formula	symmetry	case	expt.	theory	remark	result
Al<sub>4</sub>Si<sub>4</sub>C<sub>7</sub>	R-3m	temperature: 300	-	Boltzmann equation in r2SCAN	-	κ<sub>l</sub>,avg (300 K, phonon BTE, r2SCAN) 70.48 W/m-K; lattice contribution to the thermal conductivity along the least conducting axis at 300 K, calculated by solving the BTE with the r²SCAN functional 44.17 W/m-K; highest-to-lowest directional ratio of lattice thermal conductivity κ<sub>l</sub> at 300 K obtained by solving the BTE with r2SCAN force constants 1.89; r2SCAN average phonon linewidth-to-frequency ratio at 300 K 0.5 %; off-diagonal share of κ<sub>lat</sub> at 300 K with the r2SCAN meta-GGA 1.00 %
GaSbO4	I41md	temperature: 300	-	Boltzmann equation in r2SCAN	-	κ<sub>l</sub>,avg (300 K, phonon BTE, r2SCAN) 24.79 W/m-K; lattice contribution to the thermal conductivity along the least conducting axis at 300 K, calculated by solving the BTE with the r²SCAN functional 23.28 W/m-K; highest-to-lowest directional ratio of lattice thermal conductivity κ<sub>l</sub> at 300 K obtained by solving the BTE with r2SCAN force constants 1.20; r2SCAN Boltzmann-equation mean phonon linewidth relative to frequency at 300 K 1.04 %; fraction of the phonon thermal conductivity carried by interband tunneling at 300 K (r2SCAN BTE) 2.16 %
chalcopyrite silver indium telluride	-	temperature: 300	thermal conductivity 2.05 W/(m K) (polycrystal, 295 K, laser flash)	Boltzmann equation in r2SCAN	-	κ<sub>l</sub>,avg (300 K, phonon BTE, r2SCAN) 1.90 W/m-K; lattice contribution to the thermal conductivity along the least conducting axis at 300 K, calculated by solving the BTE with the r²SCAN functional 1.83 W/m-K; highest-to-lowest directional ratio of lattice thermal conductivity κ<sub>l</sub> at 300 K obtained by solving the BTE with r2SCAN force constants 1.12; r2SCAN average phonon linewidth-to-frequency ratio at 300 K 5.2 %; fraction of the phonon thermal conductivity carried by interband tunneling at 300 K (r2SCAN BTE) 4.50 %
zirconium dibromide	P6<sub>3</sub>/mmc	temperature: 300	-	Boltzmann equation in r2SCAN+D4	-	κ<sub>l</sub>,avg (300 K, phonon BTE, r2SCAN) 14.50 W/m-K; lattice contribution to the thermal conductivity along the least conducting axis at 300 K, calculated by solving the BTE with the r²SCAN functional 0.95 W/m-K; highest-to-lowest directional ratio of lattice thermal conductivity κ<sub>l</sub> at 300 K obtained by solving the BTE with r2SCAN force constants 22.46; r2SCAN Boltzmann-equation mean phonon linewidth relative to frequency at 300 K 0.55 %; fraction of the phonon thermal conductivity carried by interband tunneling at 300 K (r2SCAN BTE) 0.16 %
MgSi<sub>10</sub>C<sub>10</sub>	R3m	temperature: 300	-	Boltzmann equation in r2SCAN	-	κ<sub>l</sub>,avg (300 K, phonon BTE, r2SCAN) 109.79 W/m-K; lattice contribution to the thermal conductivity along the least conducting axis at 300 K, calculated by solving the BTE with the r²SCAN functional 47.85 W/m-K; highest-to-lowest directional ratio of lattice thermal conductivity κ<sub>l</sub> at 300 K obtained by solving the BTE with r2SCAN force constants 2.94; r2SCAN Boltzmann-equation mean phonon linewidth relative to frequency at 300 K 0.29 %; fraction of the phonon thermal conductivity carried by interband tunneling at 300 K (r2SCAN BTE) 0.24 %
Cs<sub>2</sub>Rb<sub>8</sub>Cr<sub>11</sub>Te<sub>16</sub> (cesium rubidium chromium telluride)	Cm	temperature: 300	-	Boltzmann equation in r2SCAN	without scattering by spins	κ<sub>l</sub>,avg (300 K, phonon BTE, r2SCAN) 0.27 W/m-K; lattice contribution to the thermal conductivity along the least conducting axis at 300 K, calculated by solving the BTE with the r²SCAN functional 0.17 W/m-K; highest-to-lowest directional ratio of lattice thermal conductivity κ<sub>l</sub> at 300 K obtained by solving the BTE with r2SCAN force constants 2.06
ordered GeAs<sub>1.5</sub>P<sub>0.5</sub>	Cm	temperature: 300	-	Boltzmann equation in r2SCAN+rVV10	relaxed again to a c axis 10% shorter than its try's	κ<sub>l</sub>,avg (300 K, phonon BTE, r2SCAN) 12.90 W/m-K; lattice contribution to the thermal conductivity along the least conducting axis at 300 K, calculated by solving the BTE with the r²SCAN functional 3.67 W/m-K; highest-to-lowest directional ratio of lattice thermal conductivity κ<sub>l</sub> at 300 K obtained by solving the BTE with r2SCAN force constants 4.96; r2SCAN Boltzmann-equation mean phonon linewidth relative to frequency at 300 K 0.55 %; fraction of the phonon thermal conductivity carried by interband tunneling at 300 K (r2SCAN BTE) 0.19 %
PbSn<sub>2</sub>TeSe<sub>2</sub>	Pnma	temperature: 300	-	Boltzmann equation in r2SCAN+rVV10	-	κ<sub>l</sub>,avg (300 K, phonon BTE, r2SCAN) 0.79 W/m-K; lattice contribution to the thermal conductivity along the least conducting axis at 300 K, calculated by solving the BTE with the r²SCAN functional 0.47 W/m-K; highest-to-lowest directional ratio of lattice thermal conductivity κ<sub>l</sub> at 300 K obtained by solving the BTE with r2SCAN force constants 2.60; r2SCAN Boltzmann-equation mean phonon linewidth relative to frequency at 300 K 3.36 %; fraction of the phonon thermal conductivity carried by interband tunneling at 300 K (r2SCAN BTE) 19.37 %
monoclinic zinc diarsenide	-	temperature: 300	-	Boltzmann equation in r2SCAN	-	κ<sub>l</sub>,avg (300 K, phonon BTE, r2SCAN) 10.40 W/m-K; lattice contribution to the thermal conductivity along the least conducting axis at 300 K, calculated by solving the BTE with the r²SCAN functional 9.20 W/m-K; highest-to-lowest directional ratio of lattice thermal conductivity κ<sub>l</sub> at 300 K obtained by solving the BTE with r2SCAN force constants 1.35; r2SCAN Boltzmann-equation mean phonon linewidth relative to frequency at 300 K 1.04 %; fraction of the phonon thermal conductivity carried by interband tunneling at 300 K (r2SCAN BTE) 1.63 %
Pt<sub>2</sub>IrTeSe<sub>5</sub>	Pm	temperature: 300	-	Boltzmann equation in r2SCAN	-	κ<sub>l</sub>,avg (300 K, phonon BTE, r2SCAN) 18.09 W/m-K; lowest directional κ<sub>L</sub> at 300 K (r2SCAN) 3.38 W/m-K; lattice thermal conductivity anisotropy κ<sub>max</sub>/κ<sub>min</sub> at 300 K (r2SCAN) 10.3; r2SCAN average phonon linewidth-to-frequency ratio at 300 K 0.3 %; fraction of the phonon thermal conductivity carried by interband tunneling at 300 K (r2SCAN BTE) 0.49 %
Co<sub>2</sub>Al<sub>4</sub>O<sub>9</sub> (cobalt aluminum oxide)	P-3c1	temperature: 300	-	Boltzmann equation in r2SCAN	-	κ<sub>l</sub>,avg (300 K, phonon BTE, r2SCAN) 36.52 W/m-K; lowest directional κ<sub>L</sub> at 300 K (r2SCAN) 35.7 W/m-K; highest-to-lowest directional ratio of lattice thermal conductivity κ<sub>l</sub> at 300 K obtained by solving the BTE with r2SCAN force constants 1.07; r2SCAN Boltzmann-equation mean phonon linewidth relative to frequency at 300 K 0.49 %; fraction of the phonon thermal conductivity carried by interband tunneling at 300 K (r2SCAN BTE) 1.74 %
BiScTe<sub>3</sub> (bismuth scandium telluride)	C2/c	temperature: 300	-	Boltzmann equation in r2SCAN+D4	-	κ<sub>l</sub>,avg (300 K, phonon BTE, r2SCAN) 1.06 W/m-K; lattice contribution to the thermal conductivity along the least conducting axis at 300 K, calculated by solving the BTE with the r²SCAN functional 0.59 W/m-K; highest-to-lowest directional ratio of lattice thermal conductivity κ<sub>l</sub> at 300 K obtained by solving the BTE with r2SCAN force constants 2.81; r2SCAN Boltzmann-equation mean phonon linewidth relative to frequency at 300 K 3.04 %; fraction of the phonon thermal conductivity carried by interband tunneling at 300 K (r2SCAN BTE) 14.92 %
LaCuO<sub>2</sub> (lanthanum copper oxide)	P6<sub>3</sub>/mmc	temperature: 300, grain: 1000	-	Boltzmann equation in r2SCAN	-	κ<sub>l</sub>,avg (300 K, phonon BTE, r2SCAN) 13.46 W/m-K; lattice contribution to the thermal conductivity along the least conducting axis at 300 K, calculated by solving the BTE with the r²SCAN functional 12.30 W/m-K; highest-to-lowest directional ratio of lattice thermal conductivity κ<sub>l</sub> at 300 K obtained by solving the BTE with r2SCAN force constants 1.28; r2SCAN Boltzmann-equation mean phonon linewidth relative to frequency at 300 K 2.52 %; fraction of the phonon thermal conductivity carried by interband tunneling at 300 K (r2SCAN BTE) 0.98 %; κ<sub>l</sub>,avg at T = 300 K and grain size d = 1000 nm from r²SCAN Boltzmann transport calculations 10.78 W/m-K
La<sub>2</sub>BiTh<sub>2</sub>O<sub>3</sub>NTe	Pm	temperature: 300	-	Boltzmann equation in r2SCAN	-	κ<sub>l</sub>,avg (300 K, phonon BTE, r2SCAN) 5.33 W/m-K; lowest directional κ<sub>L</sub> at 300 K (r2SCAN) 1.91 W/m-K; lattice thermal conductivity anisotropy κ<sub>max</sub>/κ<sub>min</sub> at 300 K (r2SCAN) 4.2; r2SCAN average phonon linewidth-to-frequency ratio at 300 K 1.4 %; fraction of the phonon thermal conductivity carried by interband tunneling at 300 K (r2SCAN BTE) 6.00 %
Li<sub>3</sub>TaTe<sub>4</sub> (lithium tantalum telluride)	I-42m	temperature: 300	-	Boltzmann equation in r2SCAN	-	κ<sub>l</sub>,avg (300 K, phonon BTE, r2SCAN) 1.14 W/m-K; lattice contribution to the thermal conductivity along the least conducting axis at 300 K, calculated by solving the BTE with the r²SCAN functional 1.07 W/m-K; highest-to-lowest directional ratio of lattice thermal conductivity κ<sub>l</sub> at 300 K obtained by solving the BTE with r2SCAN force constants 1.11; r2SCAN average phonon linewidth-to-frequency ratio at 300 K 5.3 %; fraction of the phonon thermal conductivity carried by interband tunneling at 300 K (r2SCAN BTE) 8.73 %
PtGeO4	P2/m	temperature: 300	-	Boltzmann equation in r2SCAN	-	κ<sub>l</sub>,avg (300 K, phonon BTE, r2SCAN) 32.25 W/m-K; lattice contribution to the thermal conductivity along the least conducting axis at 300 K, calculated by solving the BTE with the r²SCAN functional 23.86 W/m-K; highest-to-lowest directional ratio of lattice thermal conductivity κ<sub>l</sub> at 300 K obtained by solving the BTE with r2SCAN force constants 1.97; r2SCAN Boltzmann-equation mean phonon linewidth relative to frequency at 300 K 1.00 %; fraction of the phonon thermal conductivity carried by interband tunneling at 300 K (r2SCAN BTE) 1.00 %
hafnon (hafnium orthosilicate)	-	temperature: 300	thermal conductivity 13.3 W/(m K) (polycrystal, 97.6% dense, 303 K, laser flash and hot disk)	Boltzmann equation in r2SCAN	-	κ<sub>l</sub>,avg (300 K, phonon BTE, r2SCAN) 20.29 W/m-K; lattice contribution to the thermal conductivity along the least conducting axis at 300 K, calculated by solving the BTE with the r²SCAN functional 19.33 W/m-K; highest-to-lowest directional ratio of lattice thermal conductivity κ<sub>l</sub> at 300 K obtained by solving the BTE with r2SCAN force constants 1.15; r2SCAN Boltzmann-equation mean phonon linewidth relative to frequency at 300 K 1.00 %; fraction of the phonon thermal conductivity carried by interband tunneling at 300 K (r2SCAN BTE) 1.60 %
YPtSbO<sub>6</sub>	P312	temperature: 300	-	Boltzmann equation in r2SCAN	-	κ<sub>l</sub>,avg (300 K, phonon BTE, r2SCAN) 14.82 W/m-K; lattice contribution to the thermal conductivity along the least conducting axis at 300 K, calculated by solving the BTE with the r²SCAN functional 9.71 W/m-K; highest-to-lowest directional ratio of lattice thermal conductivity κ<sub>l</sub> at 300 K obtained by solving the BTE with r2SCAN force constants 1.79; r2SCAN Boltzmann-equation mean phonon linewidth relative to frequency at 300 K 0.67 %; fraction of the phonon thermal conductivity carried by interband tunneling at 300 K (r2SCAN BTE) 0.82 %
PKU-5 (Al4B6O15)	-	temperature: 300	-	Boltzmann equation in r2SCAN	-	κ<sub>l</sub>,avg (300 K, phonon BTE, r2SCAN) 15.22 W/m-K; lattice contribution to the thermal conductivity along the least conducting axis at 300 K, calculated by solving the BTE with the r²SCAN functional 11.18 W/m-K; highest-to-lowest directional ratio of lattice thermal conductivity κ<sub>l</sub> at 300 K obtained by solving the BTE with r2SCAN force constants 2.08; r2SCAN Boltzmann-equation mean phonon linewidth relative to frequency at 300 K 0.80 %; fraction of the phonon thermal conductivity carried by interband tunneling at 300 K (r2SCAN BTE) 2.86 %
ZnBeTe2	I-42d	temperature: 300	-	Boltzmann equation in r2SCAN+rVV10	-	κ<sub>l</sub>,avg (300 K, phonon BTE, r2SCAN) 16.78 W/m-K; minimum over directions of the lattice thermal conductivity (LTC) at 300 K using r²SCAN with a dispersion correction 15.9 W/m-K; highest-to-lowest directional ratio of lattice thermal conductivity κ<sub>l</sub> at 300 K obtained by solving the BTE with r2SCAN force constants 1.08; r2SCAN Boltzmann-equation mean phonon linewidth relative to frequency at 300 K 0.51 %; fraction of the phonon thermal conductivity carried by interband tunneling at 300 K (r2SCAN BTE) 0.85 %
ZnGaON	P3m1	temperature: 300, grain: 20	-	Boltzmann equation in r2SCAN	-	κ<sub>l</sub>,avg (300 K, phonon BTE, r2SCAN) 70.28 W/m-K; lattice contribution to the thermal conductivity along the least conducting axis at 300 K, calculated by solving the BTE with the r²SCAN functional 61.27 W/m-K; highest-to-lowest directional ratio of lattice thermal conductivity κ<sub>l</sub> at 300 K obtained by solving the BTE with r2SCAN force constants 1.22; r2SCAN Boltzmann-equation mean phonon linewidth relative to frequency at 300 K 0.70 %; fraction of the phonon thermal conductivity carried by interband tunneling at 300 K (r2SCAN BTE) 0.00 %; κ<sub>L</sub> (r2SCAN, T = 300 K, grain size 20 nm) 10.9 W/m-K
LuAlTeO<sub>6</sub>	P312	temperature: 300	-	Boltzmann equation in r2SCAN	-	κ<sub>l</sub>,avg (300 K, phonon BTE, r2SCAN) 12.97 W/m-K; lowest directional κ<sub>L</sub> at 300 K (r2SCAN) 11.55 W/m-K; lattice thermal conductivity anisotropy κ<sub>max</sub>/κ<sub>min</sub> at 300 K (r2SCAN) 1.2; r2SCAN average phonon linewidth-to-frequency ratio at 300 K 0.8 %; fraction of the phonon thermal conductivity carried by interband tunneling at 300 K (r2SCAN BTE) 1.10 %
LiAlGeO4	Imma	temperature: 300	-	Boltzmann equation in r2SCAN	-	κ<sub>l</sub>,avg (300 K, phonon BTE, r2SCAN) 25.75 W/m-K; lowest directional κ<sub>L</sub> at 300 K (r2SCAN) 23.2 W/m-K; highest-to-lowest directional ratio of lattice thermal conductivity κ<sub>l</sub> at 300 K obtained by solving the BTE with r2SCAN force constants 1.25; r2SCAN Boltzmann-equation mean phonon linewidth relative to frequency at 300 K 0.85 %; fraction of the phonon thermal conductivity carried by interband tunneling at 300 K (r2SCAN BTE) 1.98 %
ZnBeSe<sub>2</sub> (zinc beryllium selenide)	P-4m2	temperature: 300	-	Boltzmann equation in r2SCAN+rVV10	-	κ<sub>l</sub>,avg (300 K, phonon BTE, r2SCAN) 23.40 W/m-K; minimum over directions of the lattice thermal conductivity (LTC) at 300 K using r²SCAN with a dispersion correction 19.1 W/m-K; highest-to-lowest directional ratio of lattice thermal conductivity κ<sub>l</sub> at 300 K obtained by solving the BTE with r2SCAN force constants 1.34; r2SCAN Boltzmann-equation mean phonon linewidth relative to frequency at 300 K 0.50 %; fraction of the phonon thermal conductivity carried by interband tunneling at 300 K (r2SCAN BTE) 0.00 %
zinc-blende beryllium polonide	-	temperature: 300	-	Boltzmann equation in r2SCAN	-	κ<sub>l</sub>,avg (300 K, phonon BTE, r2SCAN) 49.21 W/m-K; lattice contribution to the thermal conductivity along the least conducting axis at 300 K, calculated by solving the BTE with the r²SCAN functional 49.21 W/m-K; highest-to-lowest directional ratio of lattice thermal conductivity κ<sub>l</sub> at 300 K obtained by solving the BTE with r2SCAN force constants 1.00; r2SCAN Boltzmann-equation mean phonon linewidth relative to frequency at 300 K 0.61 %; fraction of the phonon thermal conductivity carried by interband tunneling at 300 K (r2SCAN BTE) 0.26 %
ordered Mg<sub>0.25</sub>Cd<sub>0.75</sub>Se	P-43m	temperature: 300	-	Boltzmann equation in r2SCAN+rVV10	-	κ<sub>l</sub>,avg (300 K, phonon BTE, r2SCAN) 4.76 W/m-K; lattice contribution to the thermal conductivity along the least conducting axis at 300 K, calculated by solving the BTE with the r²SCAN functional 4.76 W/m-K; highest-to-lowest directional ratio of lattice thermal conductivity κ<sub>l</sub> at 300 K obtained by solving the BTE with r2SCAN force constants 1.00; average frequency-normalised phonon broadening at 300 K from r2SCAN including dispersion interactions 1.9 %; fraction of the phonon thermal conductivity carried by interband tunneling at 300 K (r2SCAN BTE) 3.40 %
β-gallium(III) oxide	-	temperature: 300	thermal conductivity 21 W/(m K) (β)	Boltzmann equation in r2SCAN	-	κ<sub>l</sub>,avg (300 K, phonon BTE, r2SCAN) 17.77 W/m-K; lowest directional κ<sub>L</sub> at 300 K (r2SCAN) 13.3 W/m-K; lattice thermal conductivity anisotropy κ<sub>max</sub>/κ<sub>min</sub> at 300 K (r2SCAN) 1.7; r2SCAN average phonon linewidth-to-frequency ratio at 300 K 1.3 %; fraction of the phonon thermal conductivity carried by interband tunneling at 300 K (r2SCAN BTE) 2.00 %
Rb<sub>2</sub>PtC<sub>2</sub> (rubidium platinum carbide)	P4<sub>1</sub>22	temperature: 300	-	Boltzmann equation in r2SCAN	-	κ<sub>l</sub>,avg (300 K, phonon BTE, r2SCAN) 4.37 W/m-K; lattice contribution to the thermal conductivity along the least conducting axis at 300 K, calculated by solving the BTE with the r²SCAN functional 0.74 W/m-K; highest-to-lowest directional ratio of lattice thermal conductivity κ<sub>l</sub> at 300 K obtained by solving the BTE with r2SCAN force constants 8.35; r2SCAN average phonon linewidth-to-frequency ratio at 300 K 2.8 %
Y5Mg4In17Sn4N30	P3	temperature: 300, grain: 50	-	Boltzmann equation in r2SCAN	-	κ<sub>l</sub>,avg (300 K, phonon BTE, r2SCAN) 14.57 W/m-K; lattice contribution to the thermal conductivity along the least conducting axis at 300 K, calculated by solving the BTE with the r²SCAN functional 11.28 W/m-K; highest-to-lowest directional ratio of lattice thermal conductivity κ<sub>l</sub> at 300 K obtained by solving the BTE with r2SCAN force constants 1.44; r2SCAN Boltzmann-equation mean phonon linewidth relative to frequency at 300 K 0.50 %; fraction of the phonon thermal conductivity carried by interband tunneling at 300 K (r2SCAN BTE) 2.00 %; isotropically averaged lattice contribution to the thermal conductivity for a crystallite size of 50 nm at 300 K (DFT, r2SCAN) 4.6 W/m-K
RhTaO<sub>4</sub> (rhodium tantalum oxide)	I4<sub>1</sub>md	temperature: 300	-	Boltzmann equation in r2SCAN	-	κ<sub>l</sub>,avg (300 K, phonon BTE, r2SCAN) 15.19 W/m-K; lattice contribution to the thermal conductivity along the least conducting axis at 300 K, calculated by solving the BTE with the r²SCAN functional 15.04 W/m-K; highest-to-lowest directional ratio of lattice thermal conductivity κ<sub>l</sub> at 300 K obtained by solving the BTE with r2SCAN force constants 1.03; r2SCAN Boltzmann-equation mean phonon linewidth relative to frequency at 300 K 1.01 %; fraction of the phonon thermal conductivity carried by interband tunneling at 300 K (r2SCAN BTE) 2.48 %
MgAs2O6	P-31m	temperature: 300, grain: 20	-	Boltzmann equation in r2SCAN	-	κ<sub>l</sub>,avg (300 K, phonon BTE, r2SCAN) 19.64 W/m-K; lattice contribution to the thermal conductivity along the least conducting axis at 300 K, calculated by solving the BTE with the r²SCAN functional 9.38 W/m-K; highest-to-lowest directional ratio of lattice thermal conductivity κ<sub>l</sub> at 300 K obtained by solving the BTE with r2SCAN force constants 2.64; r2SCAN Boltzmann-equation mean phonon linewidth relative to frequency at 300 K 0.89 %; fraction of the phonon thermal conductivity carried by interband tunneling at 300 K (r2SCAN BTE) 1.45 %; isotropically averaged lattice contribution to the thermal conductivity for a crystallite size of 20 nm at 300 K (DFT, r2SCAN) 7 W/m-K
Lu<sub>2</sub>HfS<sub>5</sub> (lutetium hafnium sulfide)	C2/m	temperature: 300	-	Boltzmann equation in r2SCAN+rVV10	-	κ<sub>l</sub>,avg (300 K, phonon BTE, r2SCAN) 5.96 W/m-K; minimum over directions of the lattice thermal conductivity (LTC) at 300 K using r²SCAN with a dispersion correction 2.36 W/m-K; r2SCAN+rVV10 anisotropy ratio (max/min) of the lattice thermal conductivity at 300 K 3.8; average frequency-normalised phonon broadening at 300 K from r2SCAN including dispersion interactions 1.8 %; fraction of the phonon thermal conductivity carried by interband tunneling at 300 K (r2SCAN BTE) 2.00 %